Simulation summary

According to HSE06, AgBiP2S6 in No. 163 has a computed VBM–CBM gap of 2.33 eV. When AgBiP2S6 (P-1) is measured, the band gap is 1.7 eV (powder, 295 K, diffuse reflectance).
According to PBE, Ce3NbP5 in No. 193 has a net magnetization of 0.00 Bohr magnetons per atom.
At the r2SCAN+U level, iron oxyhydroxide in No. 29 shows a largest local moment of 3.94 Bohr magnetons, a magnetization of 0.00 T and an energy change from FM to the most stable non-FM ordering of -156 meV per magnetic atom. When FeO(OH) (α (goethite), Pnma) is measured, the ordered moment is 4 μB (for Fe). When FeO(OH) (goethite, Pnma) is measured, the saturation magnetisation is 0.0025 T (weak moment from uncompensated spins at vacancies).
At the PBEsol+DMFT at 600 K level, iron telluride in No. 119 (double counting: following, kelvin: 600) shows a magnetic-ion share of the DOS at whichever edge of that gap has the smaller share of 82 %.
According to r2SCAN+rVV10, Na2Ti2TeO8 in No. 12 has a ρ of 4.01 g/cc, an energy relative to competing phases of 28 meV atom⁻¹ and a cohesive energy of 5.30 eV per atom.
According to PBE, Ca2HgSn in Fm-3m has an atomic volume of 28.5 Å3/atom.
At the r2SCAN level, Rb2KInH6 in No. 225 shows an atomic volume of 18.1 Å3/atom.
According to PBEsol+DMFT at 600 K, paramagnetic, honeycomb layered Na3Co2SbO6 has a largest equal-time local moment along one axis in DMFT of 2.91 Bohr magnetons, a largest persistent on-site moment along one axis in the paramagnetic DMFT solution of 2.9 Bohr magnetons and an Eg (DMFT, paramagnetic) of 2.5 eV.
According to PBE, dolomite-type BaSn(BO3)2 has a computed VBM–CBM gap of 3.59 eV.
At the r2SCAN level, NaCrTe2 in No. 166 shows a net magnetization of 0.00 Bohr magnetons per atom. When NaCrTe2 (P-3m1) is measured, the saturation moment per atom is 0.65 μB (single crystal, in a saturating field, 2 K, SQUID magnetometry).
According to PBE, AuInBr4 in No. 15 has an E_f of -0.59 eV per atom.
According to r2SCAN, NaHfI5 in No. 12 has an E_f of -1.17 eV per atom.
According to r2SCAN, Y3CHSe2 in No. 194 has a r2SCAN electronic dielectric constant of 10.50.
According to HSE06, NaYBeS3 in Cmcm has a computed VBM–CBM gap of 3.47 eV.
At the r2SCAN level, BaLuF5 in C2/c shows an E_f of -4.22 eV per atom.
According to PBEsol, NbSn13 in No. 83 has a ρ of 7.20 g/cc and an electronic DOS g(EF) of 0.54 per eV per atom.
At the r2SCAN level, GdTa3Ge in No. 59 shows a net magnetization of 0.00 Bohr magnetons per atom.
At the PBE level, Ba2Ti3Mo2O9 in No. 123 (spin-paired calculation) shows an E_f of -2.62 eV per atom.
According to r2SCAN+rVV10, KLiWCl6 in No. 47 has a net magnetization of 0.00 Bohr magnetons per atom.
At the HSE06 level, chalcopyrite CdGeP2 in I-42d shows a computed smallest valence-to-conduction band separation at the same k-point of 1.68 eV. As measured, it has a band gap of 1.8 eV.
According to r2SCAN, NiMn2TaO6 in No. 1 has a ρ of 6.86 g/cc.
According to r2SCAN, TiRe2Os in No. 63 has a ρ of 16.94 g/cc, an energy relative to competing phases of 321 meV atom⁻¹, a cohesive energy of 7.06 eV per atom and an electronic DOS g(EF) of 0.83 per eV per atom.
According to r2SCAN, Ba2MgPoO6 in No. 225 has a computed VBM–CBM gap of 1.04 eV.
At the PBE level, α-titanium in No. 194 shows an E_f of 0.00 eV per atom.
According to r2SCAN, HfZrO2F4 in No. 44 has a net magnetization of 0.00 Bohr magnetons per atom.
According to r2SCAN linear response, ferric oxide in No. 5 (transition: Curie) has a Curie-Weiss temperature from linear response of -1495 K. Experimentally, Fe2O3 (hematite, R-3c) has a Curie-Weiss temperature of -2000 K.
According to r2SCAN, HfZrRe2Tc2 in No. 160 has a ρ of 13.61 g/cc, an energy relative to competing phases of 38 meV atom⁻¹, a cohesive energy of 6.98 eV per atom and an electronic DOS g(EF) of 1.07 per eV per atom.
At the r2SCAN level, Y2UN3 in No. 71 shows an atomic volume of 14.7 Å3/atom.
At the r2SCANh level, CaCuN in No. 131 shows a computed VBM–CBM gap of 1.19 eV.
At the HSE06 level, (C2H2N4)(Cl2) in P-1 shows a computed smallest valence-to-conduction band separation at the same k-point of 2.93 eV.
According to r2SCAN, MnNi2Zn2 in P4/m has an atomic volume of 12.1 Å3/atom.
At the r2SCAN+U level, Li11Co6O16(O2) in P1 shows an E_f of -1.54 eV per atom.